First-principles data

| formula | space group | method | volume [Å³/atom] | expt. |
|---|---|---|---|---|
| AlYP2 | #156 | PET-OMat-S (machine-learned potential) | 25.8 | - |
| nickel disilicide | #225 | PET-MAD-S 1.6 (machine-learned potential) | 12.9 | volume 13.17 Å³/atom (diffraction) |